borophosphosilicate glass with a 3:2:14 molar ratio of boron to phosphorus to silicon (model composition Si28B6P4O75), reaction Si-O + H2S → Si-SH + H-O of one molecule with one Si-O bond, attack on Si bonded to 4 O, cleaving one typical 1.61 Å bond to O that bridges 2 Si at 150° by rev-vdW-DF2 on r²SCAN+rVV10 geometries (remark: the same calculation in r2SCAN+rVV10 missed its lab check on reaction energies; the glass is a bond-switching model) → reaction energy relative to the gas-phase molecule and the pristine glass (negative = exothermic) 1.36 eV
gaseous MoF5(NHtBu), name: (tert-butylamido)pentafluoromolybdenum by G0W0@ωB97X-D3(BJ)//ωB97X-D3(BJ) (remark: not checked against measurements) → binding energy of occupied level 7 counted down from the HOMO, degenerate levels counted once 14.0 eV, binding energy of occupied level 8 counted down from the HOMO, degenerate levels counted once 14.2 eV, binding energy of occupied level 9 counted down from the HOMO, degenerate levels counted once 14.6 eV, binding energy of occupied level 10 counted down from the HOMO, degenerate levels counted once 14.6 eV, binding energy of occupied level 11 counted down from the HOMO, degenerate levels counted once 14.7 eV, binding energy of occupied level 12 counted down from the HOMO, degenerate levels counted once 15.2 eV
elementary step cyclo[C(CH3)CHCCHCH]* → cyclo[C(CH2)CHCCHCH]* + H* on D0₂₃-type ZrAl3(110) with Al termination by RPBE//rev-vdW-DF2 (remark: not checked against measurements) → ΔE of reaction with adsorbates at infinite separation 0.70 eV
clean (101)-oriented anatase-type TiO2 surface, C atom (bonded to O and 2 C; one of 2 alike) of intact adsorbed acetylacetone (enol), 0.86 nm⁻² coverage by r²SCAN ΔSCF on r²SCAN+rVV10 geometries (remark: not checked against measurements) → initial-state part of the C 1s shift (relative to C bonded to O and 2 C in gaseous Hacac, C-O 1.25 Å, C-C 1.43 to 1.50 Å) 1.63 eV
rutile stannic oxide, Ga–Ga defect pair (Ga_Sn–Ga_Sn), charge -1, spin 1/2, about Cs symmetry, nucleus: Sn with 6 O at 2.06 to 2.08 Å, 4.68 Å from the atom with the most spin by r²SCAN on HSE06 geometries (remark: the isotropic part lacks core polarization) → ¹¹⁹Sn isotropic hyperfine parameter 26.2 MHz, axial component b of the tin-119 hyperfine tensor (A∥ = A_iso + 2b) 0.59 MHz
clean Rh(100) surface after uptake of 7.0 H atoms/nm², reaction 1/2 H2(g) → H(surface), in-plane supercell area: 1.15 nm2 by r²SCAN+rVV10 (remark: this method missed its lab check; its electronic state is in doubt) → mean energy of reaction for building up this coverage from zero -0.64 eV, mean differential reaction energy over the coverage step from 3.5 per nm² to this coverage -0.64 eV
ligand redistribution RhCl3(g) + SiH2I2(g) → RhCl2I(g) + SiH2ClI(g) by ωB97X-D3(BJ) → internuclear distance of the reacting Si–I bond in the second reactant 2.41 Å, Mayer bond order of the second reactant's reacting silicon–iodine bond 1.18, Hirshfeld partial charge on the Si atom of the second reactant 0.24 e
cubic boron nitride (BN) (F-43m), vacancy–C defect pair (V_B–C_B), charge -1, spin 1/2, about Cs symmetry, nucleus: B with 4 N at 1.48 to 1.60 Å, 3.05 Å from the atom with the most spin, mean of 2 alike by hybrid DFT (HSE06) (remark: in a test radical the isotropic part was over 25% off the all-electron value) → ¹¹B isotropic HFCC -3.15 MHz, b(¹¹B) (A∥ = a + 2b) 0.67 MHz
amorphous In-Ga-Zn oxide (In:Ga:Zn = 2:1:2), Ga atom (bonded to 4 O; 2.69 Å from the defect) at an O vacancy holding one H (charge -1; as H on metal; the missing O was bonded to 1 In, 1 Ga and 1 Zn; nearest metals Ga at 1.5 Å, Zn at 1.9 Å, In at 2.0 Å, Zn at 3.4 Å and Zn at 3.7 Å) by LAK on r²SCAN geometries (remark: such values missed their lab check; a learned potential made the glass; it may ionize in a larger cell; metals trap two of the electrons, and in HSE06 such forms are almost never as stable as charge +1) → nuclear quadrupole coupling constant C_Q of ⁷¹Ga 11.1 MHz
gas-phase reaction MoOF4 + Si(OCH3)(OSiH3)3 → Mo(OSi(OSiH3)3)(CH3O)F4, second reactant: a molecular model of a methoxy group; surface modeled: silica by ωB97X-D3(BJ) (ωB97X-V for some structures) → molar activation entropy from infinitely separated reactants along the singlet reaction path at 1 bar and 298 K -218.5 J/(mol K), zero-point energy correction to the activation enthalpy from separated reactants (singlet pathway) 5.0 kJ mol⁻¹
abstraction reaction Al(C2H5)3 + CF3 → Al(C2H4)(C2H5)2 + CHF3 in the gas phase by r²SCAN-D4//ωB97X-D3(BJ) (remark: the same calculation in ωB97M-V missed its lab check on activation energies) → ΔH‡ (298 K, doublet path, vs. separated reactants) -6.6 kJ mol⁻¹
clean (10-10) surface of wurtzite ZnO, C atom (in C2H5; bonded to 3 H and C) of the adsorbed product of the step ZnEt2 → ZnEt* + Et*, 0.75 nm⁻² coverage by r²SCAN ΔSCF on r²SCAN+rVV10 geometries (remark: its lab check passed, but had no case like this; the product may have lower forms) → C 1s binding energy (referenced to the vacuum level of the adsorbate-free surface, calibrated to one measured line) 289.36 eV
2H-aluminum nitride, Li at the Al position (Li_Al), q = -1, S = 1/2, approximately C_3v symmetry by r²SCAN on HSE06 geometries → total aluminum spin population 0.00 electrons, total lithium spin population 0.02 electrons, total nitrogen spin population 0.99 electrons
bare β-Ga2O3(010), C atom (in C4H12NSi; bonded to 3 H and N; 2.5 Å above the adsorbate-free surface's top heavy atom) of reacted SiMe2(NMe2)2 (split into C4H12NSi (on Ga and O) and C2H6N (on Ga)), coverage 0.73 per nm² by r²SCAN+rVV10 (remark: the surface is metastable, as it has a lower form; other products may be lower) → C–H bond length 1.09 Å, C–N bond length 1.49 Å
tetragonal (P42/nmc) ZrO2 with V on 12.5% of the cation sites and N on 6.25% of the anion sites, stress-free, one quasi-random Zr28V4O60N4 cell by HSE06 on r²SCAN+rVV10 geometries (remark: not checked against measurements; the polar phase is strongly distorted; a more distorted form of the stress-free polar phase is lower; the tetragonal cell is distorted, and is tetragonal only on average) → highest occupied level relative to that of the polar Pca2_1 phase, aligned at the anions -0.03 eV, conduction band edge relative to that of the polar Pca21 phase, with levels aligned at the anions -0.12 eV
uncovered (111) face of aluminum, adsorbed product of the step BCl3 → BCl2* + Cl*, 0.91 nm⁻² coverage by r²SCAN on r²SCAN+rVV10 geometries (remark: the product may have lower forms) → work function after adsorption 4.79 eV
In-Ga-Zn oxide (amorphous, 1:4:1 metal atomic ratio), O atom (bonded to 2 In and 1 Ga at 1.84 to 2.27 Å), defect-free, melt-quenched sample 5 by HSE06 on r²SCAN geometries (remark: such values missed their lab check; a learned potential made the glass) → ¹⁷O NMR quadrupolar coupling parameter C_Q 5.92 MHz
zincblende gallium(III) phosphide (F-43m), Si–O defect pair (Si_Ga–O_P), charge +1, spin 1/2, about Cs symmetry, nucleus: Ga with 3 P at 2.33 to 2.36 Å, with the most spin, mean of 2 alike by DD-PBE0 on HSE06 geometries (remark: this charge is never the stable one; the isotropic part lacks core polarization) → ⁶⁹Ga isotropic hyperfine coupling 547 MHz, ⁶⁹Ga anisotropic hyperfine parameter b (A∥ = a + 2b) 51.0 MHz
elementary step Ir(hfac)(CO)2* → Ir(CF3C(O)CC(CF3)O)(CO)2* + H* on CO-precovered Ir(111) (5.6 CO/nm²), 1.61 nm² cell, hfac: hexafluoroacetylacetonate by harmonic transition-state theory on r²SCAN+rVV10//rev-vdW-DF2 (remark: the same calculation in rev-vdW-DF2 missed its lab check on clean surfaces' barriers; may be too fast, as any rise to the separated fragments isn't counted) → log10 of the rate constant of the forward reaction in s⁻¹ at 200 °C 6.6, log10 of the rate constant of the forward reaction in s⁻¹ at 300 °C 7.8, log10 of the rate constant of the forward reaction in s⁻¹ at 400 °C 8.6, log10 γ (reaction probability per gas-phase collision with the surface, no blocking by the layer, 300 °C) 0.0
cubic cerium dioxide, Pt at the Ce position (Pt_Ce) by r²SCAN with HSE06 band edges (remark: such peaks were too low in GaN) → PL peak position for radiative electron capture by the -1 charge state 1.44 eV
rhombohedral LAO, vanadium at the Al position, spin magnetic moments of 1 and 2 μB in charge states +1 and 0, respectively by r²SCAN + one-dimensional multiphonon theory with HSE06 coupling (remark: the carrier changes its orbital on the way; from an extrapolated curve; other routes probably dominate; depends on where the coupling is taken; such values missed their lab check badly, and real capture can be far faster) → electron capture cross section by direct multiphonon emission at 300 K for the defect in charge state +1 2.2e-18 cm²
amorphous In-Ga-Zn oxide (In:Ga:Zn = 5:1:3), O atom (neighbours Ga at 1.81 Å (which has 4 O), In at 2.10 Å (5 O), In at 2.16 Å (6 O)), defect-free, quenched sample 5, 1 eV broadening, energy scale calibrated to ZnO's measured peak by r²SCAN with a full core hole (remark: not checked against measurements; a learned potential made the glass) → cross section at the 1st of 3 maxima in the O K-edge NEXAFS spectrum 0.96 Mb, oxygen K-edge photoabsorption cross section at peak 2 of 3 0.85 Mb, σ_abs at the 3rd of 3 O K-edge peaks 0.44 Mb
product complex of the gas-phase protolysis Ru(Me-amd)2(CO)2 + H2O2 → Ru(Me-amd)(OOH)(CO)2 + HMe-amd, singlet; HMe-amd: N,N'-dimethylacetamidine, Me-amd: N,N'-dimethylacetamidinate by r²SCAN-D4//ωB97X-D3(BJ) (remark: not checked against measurements) → relative enthalpy at 298 K (vs. separated reactants) -78.3 kJ mol⁻¹
elementary step CHCHCHCHCCH* → CHCCHCHCHC* + H* at the N/Ti-terminated (100) surface of TiN by r²SCAN+rVV10//rev-vdW-DF2 (remark: the same calculation in rev-vdW-DF2 missed its lab check) → transition-state energy relative to the adsorbed reactant 1.24 eV
rearranged form of bare monoclinic HfO2(001), then modified (added HCl: 0.9 per nm²), recoil ejection of HfCl from the surface, HfCl with its shared ligands kicked outward normal to the surface, its Hf bonded to 5 surface O atoms and its Cl atoms making 1 bonds to surface Hf, Hf 1.97 Å under the uppermost atom, 1.06 nm², 0 K by RPBE on r²SCAN geometries (remark: not checked against measurements) → energy cost of removing a neutral HfCl group with both fragment and surface held rigid 18.53 eV
In-Ga-Zn oxide (amorphous, 1:1:2 metal atomic ratio), Zn atom (neighbours O at 1.87, 1.90 and 1.96 Å; nearest metal In at 2.80 Å; 2.21 Å from the defect) at an O vacancy with one H 3.1 Å away (charge 0; as H on metal; the missing O was bonded to 2 Ga and 1 Zn; the metals nearest to the vacant site are In at 1.9 Å, Zn at 2.2 Å, Ga at 2.7 Å, In at 3.0 Å and Ga at 3.1 Å) by LAK on r²SCAN geometries (remark: not checked against measurements; a learned potential made the glass; it may ionize in a larger cell; the isotropic part lacks core polarization; this form is never the stable one in HSE06) → isotropic part of the ⁶⁷Zn hyperfine interaction 48.9 MHz, principal value of A(⁶⁷Zn) with the smallest magnitude 42.7 MHz, intermediate-magnitude ⁶⁷Zn A-tensor principal component 44.1 MHz, largest-magnitude ⁶⁷Zn A-tensor principal component 60.0 MHz
cubic AlIr (Pm-3m) by DFT (r2SCAN) → heat of formation -1.04 eV per atom; vs measured: formation enthalpy -185 kJ/mol (by direct synthesis calorimetry)
F loss from TaF5* to give TaF4* and F* on the Si-terminated (10-12) facet of TaSi2 already carrying 17.7 Ta adatoms per nm², periodic surface cell of 1.53 square nanometres by RPBE//rev-vdW-DF2 (remark: an adsorbed state may be short-lived; the layer has a lower arrangement that the search missed; the surface itself rearranges; a lower path, on which other bonds change too, may exist) → transition-state energy relative to the adsorbed reactant 1.03 eV
clean (110) surface of GaAs, surface As atom (bonded to 3 Ga, and to Al of the adsorbate; 0.2 Å below the adsorbate-free surface's top heavy atom) beside intact adsorbed AlMe2Cl, 0.74 nm⁻² coverage by HSE06 ΔSCF on r²SCAN+rVV10 geometries (remark: its lab check passed, but had no case like this; its calibration, in a metal, may not carry over) → As 3d5/2 binding energy (referenced to the vacuum level of the adsorbate-free surface, calibrated to one measured line) 45.93 eV
silicon-I, Se–S defect pair (Se_Si–S_Si), charge state +1, C_3v symmetry by DFT (r2SCAN) → average distance between the defect S and its 3 neighbouring Si atoms in a supercell of 64 lattice sites sampled at a single k-point 2.287 Å, total magnetic moment (spin contribution) 1 μB
Ba/Nb co-substituted Pca2₁ ZrO2 (Ba on 6.25% of cation sites, Nb on 12.5% of cation sites), cell relaxed to zero stress, single Zr26Nb4Ba2O64 SQS, all units switched together via the tetragonal structure by DFT (r2SCAN) (remark: the same calculation in r2SCAN+rVV10 missed its lab check; real films switch at far lower fields) → forward intrinsic coercive field (maximum-slope estimate from the switching path) 7.9 MV/cm, intrinsic Ec from the steepest slope of the path (backward) 9.3 MV/cm
orthorhombic iridium monosilicide (IrSi) (Pnma), Pd at the Ir position (Pd_Ir) by optB86b-vdW on r²SCAN geometries (remark: not checked against measurements) → solution energy of Pd relative to bulk Pd and bulk Ir -0.14 eV